Computed values

formula, symmetry, case, measured, functional, result
Cu₃In₅, Pm, -1.5% equibiaxial strain in (001), -, DFT (PBEsol), unit-cell parameter a 5.806 Å; unit-cell parameter b 3.279 Å; c lattice constant 8.287 Å; mass density 8.147 g cm⁻³; mean nearest-neighbour (NN) spacing 2.613 Å; smallest first-neighbour distance of copper 2.498 Å
Zr2Fe, I4/mcm, -, "a = 6.369, c = 5.591 Å (powder X-ray diffraction)", DFT (r2SCAN), unit-cell parameter a 6.226 Å; c lattice constant 5.748 Å; mass density 7.104 g cm⁻³; mean nearest-neighbour (NN) spacing 2.698 Å; smallest first-neighbour distance of zirconium 2.698 Å; maximum distance from Zr to its first-shell neighbors 2.698 Å
Ni₂SiO₄ spinel, -, +1.2% equibiaxial strain in (111), "unstrained Ni2SiO4 (spinel, Fd-3m): density = 5.35 g/cm³; unstrained Ni2SiO4 (Fd-3m): a = 8.045 Å (293 K, diffraction)", DFT (PBEsol), unit-cell parameter a 8.055 Å; mass density 5.326 g cm⁻³; mean nearest-neighbour (NN) spacing 1.778 Å; smallest first-neighbour distance of silicon 1.669 Å; maximum distance from Si to its first-shell neighbors 1.671 Å; strain perpendicular to the (111) plane -1.168 %
Pt3NiSi4, Pm, -, -, DFT (PBEsol), unit-cell parameter a 5.437 Å; unit-cell parameter b 3.547 Å; c lattice constant 5.867 Å; mass density 11.10 g cm⁻³; mean nearest-neighbour (NN) spacing 2.371 Å; conventional-cell β 90.20 °